Computed values

Crystal, Symmetry, Case, Functional, Result, observed
Nb₂W₂S₅Se₃, "P3m1, #156", "bismuth on the selenium site (BiSe) (site 2 of 3), 1/9 substitution", DFT (LDA), density of states N(E) averaged over approximately EF ± 0.4 eV 0.371 states/eV per atom, -
CdAlInTe₄, "I-4, #82", "neutral cadmium monovacancy (VCd), 35-atom cell, chemical potentials of the pure elements", DFT (r2SCAN), defect formation energy 2.75 eV, -
ordered ZnSe₀.₇₅Te₀.₂₅, "P1, #1", -, TASK, conduction-band effective mass 0.18 m_e, -
Ba₂OI₂, "Ibam, #72", -, DFT-PBE, a-axis length 7.804 Å; lattice constant b 14.03 Å; lattice parameter c 6.910 Å, "a = 7.472 Å (single crystal, 173 K, single-crystal X-ray diffraction, on the paper's own axes)"
RuPtO4, Cmmm, "(100) surface, 9.7 Å film", DFT-PBE, average distance from each atom to its closest neighbor 1.962 Å; slab thickness d between the centres of the outermost atoms 8.962 Å; min. internuclear distance 1.867 Å, -
HgZnSeTe, "R3m, #160", "gallium on the zinc site (GaZn), 1/7 substitution", hybrid DFT (HSE06), theoretical HOMO-LUMO gap 0.084 eV; maximum spin magnetic moment on a single atom 0.090 μB, -
WS₂, -, "neutral tungsten monovacancy (VW) in a sheet, 36-atom host supercell", DFT-PBEsol, theoretical largest Eg near the Fermi energy 0.689 eV; theoretical HOMO-LUMO gap 0.231 eV, -
zinc-blende InSb, F-43m, "(110) surface, 13.9 Å film", hybrid DFT (HSE06), CBM depth below vacuum 3.67 eV, "electron affinity 4.59 eV (single crystal, (110) face, photoelectric threshold minus gap)"
orthorhombic PdSe₂, -, "neutral lithium interstitial defect (Liᵢ), 24-atom host supercell", DFT (r2SCAN), density of states N(E) averaged over approximately EF ± 0.4 eV 0.562 states/eV per atom, -
PtPdGeSi, Pmn21, -, DFT-PBEsol, density of states N(E) averaged over approximately EF ± 0.4 eV 0.266 states/eV per atom, -
ordered Sn₀.₅Ge₀.₅Se, "Pmc2₁, #26", -, rev-vdW-DF2, a-axis length 4.025 Å; lattice constant b 4.464 Å; lattice parameter c 11.30 Å; density 5.714 g/cm3; average distance from each atom to its closest neighbor 2.634 Å; average layer-to-layer distance 5.650 Å, -
TiNbC2, R-3m, "(10-10) surface, 3.6 Å film", DFT-PBEsol, average distance from each atom to its closest neighbor 2.048 Å; slab thickness d between the centres of the outermost atoms 2.274 Å; min. internuclear distance 2.031 Å, -
TaMo3S8, Pmm2, "neutral O interstitial, 24-atom cell", DFT (LDA), density of states N(E) averaged over approximately EF ± 0.4 eV 0.215 states/eV per atom, -
Bi₂Sb₄Se₃Te₆, "C2/m, #12", "sheet, 1 layer thick", PBE+D3(BJ), conduction-band effective mass 0.10 m_e, -
ordered AlP₀.₂As₀.₈, "Imm2, #44", "(100) facet, 8.0-Å-thick slab", DFT (LDA), ionization potential 5.63 eV, -
full-Heusler LiPd₂Ge, -, "neutral germanium monovacancy (VGe), 32-atom cell, chemical potentials of the pure elements", PET-OMat-S (machine-learned potential), defect formation energy 1.91 eV, -